According to r²SCAN, CaSnN2 (R-3m) has a formation energy of -0.60 eV/atom.
At the r²SCAN level, Sr4Ta2O9 (P63/m) shows a formation energy of -3.27 eV/atom.
According to r2SCAN with spin–orbit coupling, electrons as charge carriers in digallium pentatelluride (Ga2Te5) (Cmc21) (remark: The undoped crystal's own electrons and holes change the coefficient by 10 μV/K or more up to 10¹⁹ per cm³ at 900 K, and the second set's often at heavier doping and lower temperature too. Those values hang on the gap, and on giving electrons and holes the same relaxation time. r2SCAN usually makes a gap too narrow. HSE06 gives these bands a gap of 1.12 eV) has a highest power factor over relaxation time (300 K) of 15 ×10¹⁰ W/(m K² s), a highest power factor over relaxation time (600 K) of 26 ×10¹⁰ W/(m K² s) and a highest power factor over relaxation time (900 K) of 32 ×10¹⁰ W/(m K² s).
According to HSE, K2Sn(NH2)6 (R-3) has an electronic permittivity of 2.51, a refractive index of 1.58, a birefringence of 0.025, a reflectance below the gap of 0.051 and an electronic polarisability of 18.5 Å³ per formula unit.
According to r2SCAN+rVV10, Al4SbAs3 (P-43m) has a mean linear thermal expansion (1000 K) of 5.5 ppm/K and a mean linear thermal expansion (1300 K) of 5.6 ppm/K.
According to r2SCAN+U and HSE06, Ba3Mn2V4O14F2 (C2/m) has an electronic permittivity of 3.44, an ionic permittivity of 6.89, a refractive index of 1.85, a birefringence of 0.123, a reflectance below the gap of 0.090 and an electronic polarisability of 39.1 Å³ per formula unit.
According to r2SCAN+rVV10, C6H4Cl2N2Ni (Pnma) (remark: has imaginary modes; without LO-TO splitting) has a highest zone-center phonon of 3219 cm-1.
According to r²SCAN, ZnAlAsS (R3m) has a strongest infrared line of 382 cm-1, a strongest infrared line's intensity of 522 km/mol, a total infrared intensity of 1384 km/mol and a highest polar longitudinal frequency of 454 cm-1.
At the r2SCAN+U level, Ba8V7O22 (C2/m) (evaluated at temperature T = 600 K) shows a lattice thermal conductivity within one 100 nm grain (a) of 0.99 W/(m K), a lattice thermal conductivity within one 100 nm grain (b) of 1.1 W/(m K) and a lattice thermal conductivity within one 100 nm grain (c) of 0.87 W/(m K).
At the r²SCAN level, BaSrF4 (I41/amd) shows a mean on site force constant (Ba) of 129 N/m, a mean on site force constant (Sr) of 116 N/m and a mean on site force constant (F) of 64 N/m.
According to r2SCAN+U, infinite-layer SrFeO2 (P4/mmm) has an isochoric specific heat at 298 K of 0.486 J/(g K).
At the r2SCAN with spin–orbit coupling level, electrons in Cd(C4H3N2Cl)2(SCN)2 (P-1) shows a Seebeck coefficient at 300 K (doping 1e+18 per cm³) of -643 μV/K, a Seebeck coefficient at 300 K (doping 1e+19 per cm³) of -445 μV/K, a Seebeck coefficient at 300 K (doping 1e+20 per cm³) of -249 μV/K and a Seebeck coefficient at 300 K (doping 1e+21 per cm³) of -74 μV/K.
According to r2SCAN and HSE06, Ag2MgZr2F14 (C2/m) has a highest polar longitudinal frequency of 677 cm-1.
According to r²SCAN, NaBa3BiO6 (R-3c) has a mean on site force constant (Na) of 55 N/m, a mean on site force constant (Ba) of 103 N/m, a mean on site force constant (Bi) of 459 N/m and a mean on site force constant (O) of 118 N/m.
At the r²SCAN level, Sc2Se2S (C2/m) shows a mean on site force constant (Sc) of 122 N/m, a mean on site force constant (Se) of 108 N/m and a mean on site force constant (S) of 114 N/m.
According to HSE06 with spin–orbit coupling, electrons as charge carriers in lead(IV) oxide (PbO2) (Pnma) has a Seebeck coefficient at 900 K (doping 1e+18 per cm³) of -214 μV/K, a Seebeck coefficient at 900 K (doping 1e+19 per cm³) of -179 μV/K and a Seebeck coefficient at 900 K (doping 1e+20 per cm³) of -66 μV/K.
At the HSE06 with spin–orbit coupling level, La3Ta2N5Se2 (I4/mmm) shows a undoped Seebeck coefficient with scattering by density of states (600 K) of -518 μV/K and a undoped Seebeck coefficient with scattering by density of states (900 K) of -395 μV/K.
According to r2SCAN with spin–orbit coupling, Hg3BeSe4 (I-42m) (remark: The undoped crystal's own electrons and holes change the coefficient by 10 μV/K or more up to 10¹⁹ per cm³ at 600 K and up to 10¹⁹ at 900 K, and the second set's often at heavier doping and lower temperature too. Those values, of which some even have their sign reversed, hang on the gap, and on giving electrons and holes the same relaxation time. r2SCAN usually makes a gap too narrow. HSE06 gives these bands a gap of 0.71 eV) has a undoped conductivity over relaxation time (a, 300 K) of 0.0096 ×10¹⁸ per Ω m s, a undoped conductivity over relaxation time (a, 600 K) of 0.28 ×10¹⁸ per Ω m s, a undoped conductivity over relaxation time (a, 900 K) of 1.0 ×10¹⁸ per Ω m s, a undoped conductivity over relaxation time (c, 300 K) of 0.0068 ×10¹⁸ per Ω m s, a undoped conductivity over relaxation time (c, 600 K) of 0.21 ×10¹⁸ per Ω m s and a undoped conductivity over relaxation time (c, 900 K) of 0.80 ×10¹⁸ per Ω m s.
According to r²SCAN, Zn2GaSbO6 (R3) (at 600 K) has a lattice thermal conductivity of 3.6 W/(m K), an isotopically pure lattice thermal conductivity of 3.6 W/(m K), a lattice thermal conductivity in 100 nm grains of 2.8 W/(m K), a lattice thermal diffusivity of 0.97 mm²/s, an isochoric heat capacity of 3.68 MJ/(m³ K) and a heat capacity weighted anharmonic linewidth percent of frequency of 5.4.
According to r²SCAN, InPO4·H2O (P-1) has a volume of 10.3 Å³/atom. Measurements on it find a volume of 10.28 Å³/atom (diffraction).
According to r²SCAN, platinum silicide (PtSi) (I4/mcm) has a resistivity rise at 300 K of 0.38 % per K, a resistivity at 77 K of 3.4 μΩ cm, a resistivity of 8nm wire along best of three axes at 300 K of 34 μΩ cm, a current weighted mean free path at 300 K of 19 nm, a Drude lifetime at 300 K of 24 fs and an electronic thermal conductivity by Wiedemann Franz at 300 K of 37 W/(m K).
At the r²SCAN level, BaAgB3S6 (Cc) shows a largest longitudinal e of 0.12 C/m², a largest longitudinal d of 6.6 pC/N, a largest shear d of 10.1 pC/N, a size of hydrostatic d of 1.1 pC/N, a largest longitudinal g of 105 mV m/N and a largest thickness coupling k2 of 0.6 %.
At the r²SCAN level, Cu2CdSiTeS3 (Cm) (remark: signs depend on the cell's orientation) shows a Pockels coefficient (r42) of 0.65 pm/V, a Pockels coefficient (r21) of -0.60 pm/V, a Pockels coefficient (r62) of -0.44 pm/V and a Pockels coefficient (r23) of 0.36 pm/V.
According to HSE, zinc fluoroborate (Zn(BF4)2) (C2/m) has an electronic permittivity of 1.88, a refractive index of 1.37, a birefringence of 0.063, a reflectance below the gap of 0.024 and an electronic polarisability of 6.73 Å³ per formula unit.